DFT (PBEsol) predicts that rhombohedral YGaO$_{3}$ [No. 155] has a shear modulus (VRH average) of 64.29 GPa, an E$_{VRH}$ of 171.7 GPa, a c$_{11}$ of 290.7 GPa, a c$_{12}$ of 149.1 GPa, a c$_{13}$ of 122.7 GPa and a c$_{33}$ of 216.2 GPa. DFT (PBE) predicts that the (11-20) surface of InAlPAs [P3m1] (10.3 Å film) has a nearest-neighbor distance averaged over all atoms of 2.456 Å, a slab thickness between the outermost nuclei of 9.134 Å and a min. internuclear distance of 2.322 Å. SevenNet-l3i5+D3(BJ) (machine-learned potential) gives As substituting for O (site 2 of 3) in TiSi3O8 [Immm] (1 in 24) a ΔE$_{sub}$ of 9.4 eV. revPBE gives a (110)-oriented film of CuSe (about 8 Å thick, with Te for the outermost Se) a vacuum work function of 4.9 eV. DFT-LDA gives an isolated sheet of monoclinic Bi$_{3}$SbTe$_{6}$ [No. 6] (1 layer) an ionization potential of 5.5 eV. DFT-LDA gives monoclinic BiSb$_{2}$AsSeTe$_{5}$ [No. 8] (remark: doubtful: it includes the strain energy of another functional's geometry) an energy relative to the composition-weighted average of BiSb$_{3}$SeTe$_{5}$ and BiAs$_{3}$SeTe$_{5}$ in their Cm forms of 12.61 meV per atom. DFT (PBE) predicts that LaYTaNbO8 [C2] has a directionally averaged hole effective mass (harmonic mean) of 2.000 mₑ. r2SCAN meta-GGA predicts that M-YTaO$_{4}$ has a cell length a of 6.989 Å, a b of 10.97 Å, a lattice constant c of 5.059 Å, a mass per unit volume of 7.535 g/cm^3, a nearest-neighbor distance averaged over all atoms of 1.960 Å and a conventional unit cell angle β of 130.6 deg. In the lab, it shows b = 10.931 Å (powder X-ray diffraction, on the paper's own axes). In the lab, YTaO4 (phase not stated) shows a density of 7.5 g/cm³ (Nb-activated phosphor). HSE06 hybrid DFT gives an isolated sheet of rhombohedral Bi$_{2}$Te$_{3}$ [No. 166] (2 layers) a theoretical band gap of 1.0 eV. In the lab, Bi2Te3 (rhombohedral tetradymite, R-3m) shows a band gap of 0.14 eV (film, 10 layers, 300 K, ARPES). RPBE gives cubic LiMgPtSn [No. 216] a DOS near E$_{F}$ (about ±0.4 eV) of 0.256 states/eV per atom. optB88-vdW gives α-TiCl3 [R-3] a net spin moment of 0.2 μB per atom. vdW-DF-cx gives a neutral Ga-on-Al antisite (site 1 of 2) in Al5GaN6 [P31m] (36-atom cell, from the pure elements) (remark: doubtful: it includes the strain energy of another functional's geometry) a defect formation energy of 1.9 eV. DFT (PBE) gives an isolated sheet of rhombohedral WSSe [No. 160] (1 layer) (remark: doubtful) an ionization potential of 5.8 eV. DFT (PBEsol) gives the (010) surface of W3Mo2 [Fmmm] (4.4 Å film) a DOS near E$_{F}$ (about ±0.2 eV) of 1.058 states/eV per atom. RPBE predicts that a (100)-oriented matlockite-type BaFI surface [No. 129] (11.5 Å film) has an EA of 1.5 eV. DFT (PBEsol) predicts that ZnCd2Hg3Te6 [P1] has a V/N of 33 A^3/atom. PET-OMat-S+D3(BJ) (machine-learned potential) gives In2AlGa3N6 [Cm] a heat of formation of -0.5 eV atom⁻¹. DFT (PBE) predicts that a neutral Hf vacancy in NiHfO3 [R-3] (40-atom cell) has a total magnetic moment per cell of 12 μB and a largest on-site spin moment of 1.576 μB. DFT-LDA gives a neutral Al-on-Rh antisite in Rh3Al [P63/mmc] (24-atom cell) a DOS near E$_{F}$ (about ±0.4 eV) of 0.969 states/eV per atom. r2SCAN meta-GGA predicts that the (11-20) surface of SrZn2N2 [P-3m1] (3.6 Å film) has a surface energy per unit area of 1.1 J m⁻². PET-MAD-S 1.6 (machine-learned potential) predicts that AlInGa2As4 [Pm] has a heat of formation of -0.4 eV atom⁻¹. PET-MAD-S 1.6+D3(BJ) (machine-learned potential) gives orthorhombic ordered CaMg$_{0.5}$Cd$_{0.5}$F$_{4}$ [No. 25] (remark: doubtful: the cell and its end members may not have kept one structure) an energy relative to the composition-weighted average of CaCdF$_{4}$ and CaMgF$_{4}$ in their Pmmn forms of 5.655 meV per atom. DFT (PBE) gives Sb substituting for Ge in a sheet of GeCrTe3 (1 in 6) (remark: doubtful) an ionization potential of 4.9 eV. PBE+D3(BJ) gives Ta substituting for Zr in ZrCl3 [P63/mcm] (1 in 6) a cell length a of 6.299 Å, a lattice constant c of 5.921 Å, an average distance from the dopant site to its 6 nearest neighbors of 2.480 Å and a volume change per atom of -1.500 %.